First-principles data

At the BEEF-vdW level, MoPt9Cu2 in P4/mmm, tetragonal shows a density of states within about 0.4 eV of the Fermi level of 0.980 states/eV per atom.
At the r²SCAN-L level, Sn(i)⁰ in PdAg5Sn2 in P3m1, trigonal (32-atom cell) (remark: doubtful: the cell, or its vacuum, may be too small for this result) shows a density of states within about 0.4 eV of the Fermi level of 0.326 states/eV per atom.
According to r²SCAN, a vanadium dopant on a Ga site in MAX-phase Ti2GaC (1 in 8) has a density of states within about 0.4 eV of the Fermi level of 0.450 states/eV per atom, a spin polarisation near the Fermi level of 5.22 %, a net spin moment of the cell of 2.998 μB and a largest spin moment on one atom of 2.271 μB.
According to HISS, Al(Ti)⁰ (site 2 of 3) in Ti5Al2N3 in R-3m, rhombohedral (40-atom cell) has a density of states within about 0.4 eV of the Fermi level of 0.335 states/eV per atom.
According to BLYP, IrNiGe2Si2 in R-3m, rhombohedral has a density of states within about 0.4 eV of the Fermi level of 0.326 states/eV per atom.
At the HSE06 level, In(Zn) (site 3 of 3) in ordered Mg0.25Zn0.75Cu in P4/mmm, tetragonal (1 in 12) shows a density of states within about 0.4 eV of the Fermi level of 0.222 states/eV per atom.
At the optB88-vdW level, ordered Ta0.4Nb0.6Ru in P2/m, monoclinic shows a density of states within about 0.4 eV of the Fermi level of 0.619 states/eV per atom.
At the PBEsol level, Si(Pt) (site 3 of 3) in tetragonal Pt3Al in P4/mbm, tetragonal (1 in 24) shows a density of states within about 0.4 eV of the Fermi level of 0.406 states/eV per atom.
According to LDA, V(In)⁰ (11-fold site) in MgNiIn5 in P4/mmm, tetragonal (28-atom cell) has a density of states within about 0.4 eV of the Fermi level of 0.458 states/eV per atom.
At the r²SCAN level, a neutral Pt vacancy in Pt2CuGa3 in R-3c (24-atom cell) shows a density of states within about 0.4 eV of the Fermi level of 0.353 states/eV per atom.
At the PBEsol level, Ir2RhPt in P4/mmm shows a density of states within about 0.4 eV of the Fermi level of 1.284 states/eV per atom.
At the HSE06 level, Ir(La)⁰ in La3IrNi2Sn3 in P31m, trigonal (27-atom cell) shows a density of states within about 0.4 eV of the Fermi level of 0.383 states/eV per atom.
At the r²SCAN+D3(BJ)-ATM level, La2AuAl6Ge4 in R-3m, rhombohedral shows a density of states within about 0.4 eV of the Fermi level of 0.269 states/eV per atom.
At the PBEsol level, Y3IrCuNiAl3 in P-6 shows a density of states within about 0.4 eV of the Fermi level of 0.755 states/eV per atom and an energy of mixing from Y3IrNi2Al3 and Y3IrCu2Al3 in the P-62m structure of -3.545 meV/atom.
At the PBEsol level, He(i)⁰ in Cu6MoO8 in Pm-3, cubic (30-atom cell) shows a density of states within about 0.4 eV of the Fermi level of 0.539 states/eV per atom, a spin polarisation near the Fermi level of 23.18 %, a net spin moment of the cell of 3.565 μB and a largest spin moment on one atom of 1.164 μB.
According to PBEsol, GdRu2Si2 in I4/mmm, tetragonal has a density of states within about 0.4 eV of the Fermi level of 0.543 states/eV per atom, a spin polarisation near the Fermi level of -8.08 % and a largest spin moment on one atom of 7.021 μB. When GdRu2Si2 (I4/mmm) is measured, the ordered moment is 6.98 μB (tetragonal ThCr2Si2-type, for Gd, 5 K, neutron powder diffraction).